Calculated properties

Task: estimate the optB88-vdW result for an isolated sheet of monoclinic Fe2PAsSe6 in Cm, No. 8 (2-layer slab) (remark: doubtful).
Answer: density of electronic states g(E) within roughly 0.2 eV on either side of the Fermi level 0.685 states/eV per atom

Q: What does r²SCAN give for the (11-20) face of rhombohedral Hf2CN in R-3m, No. 166 (d_slab = 6.4 Å)?
A: The WF is 3.39 eV.

Task: estimate the optB88-vdW result for orthorhombic IrCu2Al3 in Cmmm, No. 65 (remark: doubtful: it includes the strain energy of another functional's geometry).
Answer: formation energy per atom -0.43 eV atom⁻¹

Q: What does rVV10 give for triclinic ordered ZnSn0.5Si0.25Ge0.25N2 in P1, No. 1?
A: The theoretical band gap is 1.24 eV.

Q: What does HSE06 give for the (010) face of monoclinic ordered BiSbS1.5Te1.5 in Cm, No. 8 (d_slab = 4.1 Å)?
A: The conduction band minimum below the vacuum level is 3.33 eV.

Task: estimate the PBE result for trigonal TiCoSi in P31m, No. 157.
Answer: unit-cell parameter a 6.023 Å and lattice constant c 3.715 Å

Q: What does PBE give for a neutral missing Ni atom (v_Ni) (site 2 of 2) in hexagonal Ni6GaSn in P-6m2, No. 187 (supercell size: 24 atoms)?
A: The average outward displacement of the defect's nearest neighbors is -0.019 Å and the greatest distance moved by any host atom is 0.122 Å.

Q: What does r2SCAN+rVV10 give for orthorhombic Ba5SrGaBiO2 in Pmm2, No. 25?
A: The theoretical band gap is 0.00 eV.

Task: estimate the rev-vdW-DF2 result for the (001) face of orthorhombic BaAgO2 in Cmcm, No. 63 (d_slab = 4.4 Å) (remark: doubtful: it includes the strain energy of another functional's geometry).
Answer: surface formation energy 0.80 J m-2

Task: estimate the PET-MAD-S 1.6 (machine-learned potential) result for orthorhombic La3Pt3InGa2 in Amm2, No. 38.
Answer: transverse sound velocity vt of the polycrystalline aggregate 1.710 km s⁻¹ and θD^el 201.9 K

Task: estimate the PBE result for the (001) face of r-TiAl2 (d_slab = 6.0 Å).
Answer: WF 4.45 eV

Task: estimate the r2SCAN+D3(BJ) result for rhombohedral CsKH6SnO6 in R3, No. 146 (remark: doubtful: it includes the strain energy of another functional's geometry).
Answer: formation energy per atom -1.45 eV atom⁻¹

Task: estimate the PBE result for a neutral Si-on-Ge antisite in GeSi2N4 in P21/m (28-atom cell).
Answer: average outward displacement of the defect's nearest neighbors -0.081 Å and greatest distance moved by any host atom 0.090 Å

Q: What does r²SCAN give for orthorhombic Ga3AsSb2 in Cmc21, No. 36?
A: The volume per atom is 26.7 Å3/atom.

Task: estimate the rVV10 result for a substitutional Ta impurity at the Zr site (Ta_Zr) (site 1 of 2) in monoclinic HfZr2S2Se2Te2 in C2, No. 5 (site fraction 1/6).
Answer: density of electronic states g(E) within roughly 0.4 eV on either side of the Fermi level 0.285 states/eV per atom

Q: What does PBE give for the (110) face of B2 CoFe in Pm-3m, No. 221 (d_slab = 8.0 Å)?
A: The average nearest-neighbour interatomic distance is 2.425 Å, the vertical distance between the film's topmost and bottommost nuclei is 6.098 Å and the closest atom–atom distance is 2.380 Å.

Q: What does r2SCAN+rVV10 give for a substitutional P impurity at the Se site (P_Se) in trigonal ordered WS1.75Se0.25 in P3m1, No. 156 (site fraction 1/4)?
A: The substitution energy E_sub is 1.34 eV.

Q: What does r²SCAN give for a neutral Se vacancy (site 1 of 3) in a sheet of As2Se3 (30-atom cell) (remark: doubtful)?
A: The conduction band minimum below the vacuum level is 4.36 eV.

Q: What does PET-MAD-S 1.6+D3(BJ) (machine-learned potential) give for rhombohedral InScNP in R3m, No. 160?
A: The formation energy per atom is -0.86 eV atom⁻¹.

Q: What does PBEsol give for the (010) face of monoclinic ordered NiGe0.5Si0.5 in P21/m, No. 11 (d_slab = 8.5 Å)?
A: The WF is 4.80 eV.

Q: What does HSE06+D4 give for a neutral native Se interstitial (Se_i) in rhombohedral ordered Cd0.4Zn0.6S0.8Se0.2 in R3m, No. 160 (supercell size: 40 atoms)?
A: The theoretical largest energy gap near the Fermi level is 1.773 eV and the theoretical gap between the highest occupied and lowest unoccupied levels is 1.773 eV.

Q: What does PBE give for a substitutional N impurity at the O site (N_O) in tetragonal germania (site fraction 1/16)?
A: The unit-cell parameter a is 4.501 Å, the lattice constant c is 2.921 Å, the mean distance between the dopant and its 3 nearest neighbours is 1.942 Å and the atomic volume change ΔΩ/Ω0 is 0.866 %.

Task: estimate the PBEsol result for a substitutional Nb impurity at the Ti site (Nb_Ti) in monoclinic ordered Hf0.25Zr0.25Ti0.5Si2 in Cm, No. 8 (site fraction 1/4).
Answer: substitution energy E_sub 0.51 eV

Q: What does LDA give for fcc nickel?
A: The density of electronic states g(E) within roughly 0.4 eV on either side of the Fermi level is 1.531 states/eV per atom, the spin polarization P close to the Fermi level is -66.28 % and the maximum local spin moment is 0.664 Bohr magnetons.
In the lab, it shows an ordered moment of 0.62 μB (for Ni, neutron scattering).

Q: What does r²SCAN give for the (11-20) face of trigonal NbVC in P3m1, No. 156 (d_slab = 7.5 Å)?
A: The density of electronic states g(E) within roughly 0.2 eV on either side of the Fermi level is 0.675 states/eV per atom.

Q: What does HSE06 give for rhombohedral Sc3Al2GaN6 in R3, No. 146?
A: The theoretical largest energy gap near the Fermi level is 4.110 eV and the theoretical gap between the highest occupied and lowest unoccupied levels is 4.110 eV.

Q: What does PET-OMat-S (machine-learned potential) give for Cu5Zn2 in R-3m?
A: The bulk modulus B is 123 GPa.

Task: estimate the MACE-MPA-0 (machine-learned potential) result for Bi substituting for Sn (next to 4 Sn) in SiSn in R3m (1 in 16).
Answer: substitution energy E_sub 0.45 eV

Task: estimate the PET-OMat-S (machine-learned potential) result for cubic PdSbSe in P213, No. 198.
Answer: volume per atom 22.1 Å3/atom
In experiments on PdSbSe (P213), the volume is 21.02 Å³/atom (diffraction).

Q: What does PBE0@PBE give for moganite (SiO2) in C2/c?
A: The theoretical band gap is 8.55 eV.
Experiment gives SiO2 (amorphous, fused silica) a band gap of 9.0 eV (298 K).

Q: What does r2SCAN+D4 give for monoclinic ordered Sb2Se1.5Te1.5 in Pm, No. 6 (remark: doubtful: it includes the strain energy of another functional's geometry)?
A: The formation energy per atom is -0.19 eV atom⁻¹.

Q: What does LDA give for the (0001) face of δ-Ni2Al3 (d_slab = 9.8 Å)?
A: The WF is 4.24 eV.